compound  symmetry  system  theory  remark  result  measured
YAlN2  P4/mmm  -  PBEsol  without LO-TO splitting  top zone-centre optical mode 608 cm⁻¹  -
W<sub>3</sub>MoSe<sub>6</sub>Te<sub>2</sub>  -  sheet, +2% in-plane uniaxial strain perpendicular to the shortest lattice vector, other dimensions fixed  HSE06@PBE  doubtful  ionization potential (IP) 4.94 eV  -
NiTiSi<sub>2</sub>  #123  +1.5% (110) biaxial strain  PBE  -  density of states within about 0.2 eV of the Fermi energy 0.496 states/eV per atom; mean Fermi speed 4.056 10⁵ m/s  -
SnSi<sub>7</sub>C<sub>8</sub>  #6  +1.5% (001) biaxial strain  HSE06@PBE  -  theoretical smallest direct gap 2.616 eV  -
In<sub>5</sub>P<sub>4</sub>Sb  #119  uniaxially strained by +1% along [100]  PET-MAD-S 1.6+D3(BJ) (machine-learned potential)  -  cell volume per atom 27.1 A^3/atom  -
Ta<sub>2</sub>S<sub>5</sub>  #65  -  r²SCAN  -  calculated density 4.955 g/cm^3; average distance from each atom to its closest neighbor 2.377 Å; unit cell dimension a 4.820 Å; cell length b 15.36 Å; c lattice constant 4.728 Å; mean distance between the S site and its first-shell neighbors 2.423 Å  -
In<sub>4</sub>PAs<sub>3</sub>  #38  -  HSE06  doubtful: it includes the strain energy of another functional's geometry  total energy with respect to the Pmm2-ordered phase 1.453 meV/atom  -
Ga<sub>3</sub>In<sub>5</sub>Ni<sub>4</sub>  #215  -  r²SCAN  -  calculated density 7.900 g/cm^3; average distance from each atom to its closest neighbor 2.570 Å; unit cell dimension a 5.981 Å; mean Ni-site bond distance (CN = 8) 2.590 Å  -
FeMnSr<sub>2</sub>O<sub>6</sub>  #123  -0.75% (001) biaxial strain  PBEsol  -  ε<sub>⊥</sub> (normal to the (001) plane) 0.536 %  -
PbK<sub>2</sub>GeO<sub>4</sub>  #5  -  r²SCAN  -  heat of formation -1.73 eV/atom  -
W<sub>3</sub>S<sub>4</sub>Se<sub>2</sub>  -  sheet  PBEsol  doubtful  conduction-band effective mass 0.33 mₑ  -
Li<sub>2</sub>Ba  #191  -  r²SCAN  -  density of states within about 0.2 eV of the Fermi energy 0.709 states/eV per atom; mean Fermi speed 4.690 10⁵ m/s  -
HgK<sub>2</sub>O<sub>2</sub>  #139  -  PBE  -  cell volume per atom 21.7 A^3/atom  volume = 21.47 Å³/atom (diffraction)
Ge<sub>2</sub>SnTiO<sub>6</sub>  #225  at 3 gigapascals  PBEsol  -  lowest zone-centre optic mode frequency (negative when imaginary) -268.6 cm⁻¹; mean high-frequency relative permittivity 8.360  -
SnSeS  -  sheet, in-plane ε<sub>xx</sub> = ε<sub>yy</sub> = +3%  LDA  -  ionization potential (IP) 6.55 eV  -
lanthanum scandate (LaScO<sub>3</sub>)  #156  -  GW (G₀W₀@PBE)  -  theoretical smallest direct gap 5.487 eV  LaScO3 (Pnma): band gap = 6.0 eV (onset of optical conductivity)